r2SCAN meta-GGA gives Hf2AuN (space group P63/mmc) an atomic volume of 16 Å^3/atom.
r2SCAN meta-GGA gives the Y-Mn-Au compound Y3MnAu5 (space group R-3) (remark: the magnetic order is undecided) a net spin moment of 0.0 μB per atom.
r2SCAN meta-GGA gives Sm2Mg2Zn15 (space group R-3m) a ΔHf of -0.3 eV atom⁻¹.
the study of a defect (r2SCAN, along one configuration coordinate) gives nitrogen-site germanium (Ge(N)) in MgB9N (space group R-3m) a FWHM of the defect emission band at 300 K of 0.45 eV and a Huang-Rhys factor of the defect of 11.0.
the study of adsorption in HSE06 (starting from r2SCAN+rVV10's structures) gives the (001) facet of Ba3ScSb3 (barium scandium antimonide) (space group P2_1/c) (remark: at this coverage) a HSE06 adsorption energy of OH of -0.77 eV.
r2SCAN+rVV10 gives the (001) facet of Ca4N2S (space group Pnma) an ionisation energy I at the semilocal level of 2.59 eV and a semilocal electron affinity χ = E_vac − EC of 0.19 eV.
r2SCAN meta-GGA gives the (111) facet of Dy-Tl compound DyTl3 (space group Pm-3m) a work function of 3.8 eV.
r2SCAN+rVV10 gives Sr2PdGe (strontium palladium germanide) (space group Amm2) a density ρ of 5.16 g/cm3, an energy above the convex hull of competing phases of 61 meV atom⁻¹, a cohesive energy per atom of 3.76 eV atom⁻¹ and an electronic DOS g(EF) of 0.52 per eV per atom.
r2SCAN meta-GGA gives Rh3Si7 (rhodium silicide) (space group Im-3m) a calculated E_gap of 0.0 eV.
r2SCAN meta-GGA predicts that the (110) surface of CsCuO (space group Cmcm) has a semilocal electron affinity χ = E_vac − EC of 0.40 eV and an ionisation energy I at the semilocal level of 1.84 eV.
r2SCAN+rVV10 predicts that CsDyZnTe3 (cesium dysprosium zinc telluride) (space group Cmcm) has an atomic volume of 35 Å^3/atom. Experimentally, it has a volume of 35.46 Å³/atom (153 K, diffraction).
r2SCAN meta-GGA predicts that Ti2AsS (space group P-6m2) has a ΔHf of -1.3 eV atom⁻¹.